CO2 (space group Pa-3) (+3% uniaxial strain along [110]) was studied in rev-vdW-DF2, where its mean atomic volume equals 14.4 Å^3/atom. Experimentally, unstrained CO2 (Pa-3) has a volume of 14.82 Å³/atom (150 K, diffraction).
Within DFT-r2SCAN, rhombohedral MgCa4Te5 (space group R-3m) is found to have a mean atomic volume of 31.3 Å^3/atom.
Within DFT-r2SCAN, rhombohedral RuFeCa3O8 (space group R3m) is found to have a mean atomic volume of 13.1 Å^3/atom.
Within DFT-PBEsol, tetragonal PdTa4 (space group I4/m) is found to have a mean atomic volume of 17.1 Å^3/atom.
rhombohedral ordered Sn1.5Si2.5Pb3 (space group R3m) was studied in PET-MAD-S 1.6 (machine-learned potential), where its mean atomic volume equals 31.9 Å^3/atom.
triclinic C4H12P10S8 (space group P-1) was studied in r²SCAN+D3(BJ), where its mean atomic volume equals 16.4 Å^3/atom.
Within DFT-PBEsol, Ti5Mo4Al (space group P4/mmm) is found to have a mean atomic volume of 15.5 Å^3/atom.
Within vdW-DF2, tetragonal Au2SrBaS2F2 (space group P4mm) is found to have a mean atomic volume of 21.9 Å^3/atom.
Within DFT-PBEsol, RbKAgP (space group P21/m) is found to have a mean atomic volume of 28.8 Å^3/atom.
monoclinic CdLi2SiS2Te2 (space group C2) was studied in DFT-r2SCAN, where its mean atomic volume equals 25.1 Å^3/atom.
monoclinic SbCl5 (space group P21/c) (P = 4 GPa) was studied in PET-MAD-S 1.6+D3(BJ) (machine-learned potential), where its mean atomic volume equals 22.7 Å^3/atom. Experimentally, SbCl5 (P21/c) at ambient pressure has a volume of 27.27 Å³/atom (diffraction).
Within PET-OMat-S (machine-learned potential), orthorhombic PuNa3O4 (space group Fmmm) (+1.2% equibiaxial strain in (001)) is found to have a mean atomic volume of 13.8 Å^3/atom. In experiments on unstrained PuNa3O4 (Fmmm), the volume is 13.32 Å³/atom (298 K, diffraction).
Within PET-OMat-S (machine-learned potential), orthorhombic TiMo5Nb6 (space group Immm) is found to have a mean atomic volume of 17.0 Å^3/atom.
Within TM, orthorhombic ordered Ti0.75Hf0.25C (space group Cmmm) (-2% equibiaxial strain in (001)) is found to have a mean atomic volume of 10.4 Å^3/atom.
hexagonal Sb2O3 (space group P63mc) (P = 12 GPa) was studied in DFT-r2SCAN, where its mean atomic volume equals 12.6 Å^3/atom. Measurements on Sb2O3 (Fd-3m) at ambient pressure find a volume of 17.17 Å³/atom (diffraction).
eta-AuSn4 (space group Ccce) was studied in DFT (LDA), where its mean atomic volume equals 24.6 Å^3/atom. As measured, AuSn4 (Aea2) has a volume of 24.84 Å³/atom (diffraction).